Simulation summary

| Crystal | Space group | Functional | Remark | Volume [Å³ per atom] | observed |
|---|---|---|---|---|---|
| Fe2Co5Ni3 | P3m1 | DFT-PBEsol | - | 10.5 | - |
| Fe4PtNi | P6/mmm | r²SCAN+rVV10 | doubtful | 12.3 | - |
| BaCaPCl | R3m | DFT-PBEsol | - | 29.2 | - |
| scheelite-type KTcO4 | - | DFT-PBEsol | - | 16.8 | volume = 16.99 Å³/atom (diffraction) |